Computed values

crystal & symmetry & system & method & result & experiment \\
\hline
Ag2Cu2Al & R3m & +2.4% uniaxial strain along [0001] & BLYP & V/N 16 Å³ per atom & - \\
orthorhombic perovskite BaTiO3 & - & +1.5% uniaxial strain along [001] & DFT-PBEsol & a-axis lattice constant 3.939 Å; lattice parameter b 5.694 Å; c-axis lattice parameter 5.792 Å; density 5.961 g/cc; average nearest-neighbor distance 2.066 Å; shortest O–X distance (X in the first shell) 1.856 Å & BaTiO3 (Amm2): a = 3.983, b = 5.675, c = 5.695 Å (diffraction, on the paper's own axes); unstrained BaTiO3 (P4mm): density = 6.04 g/cm³ \\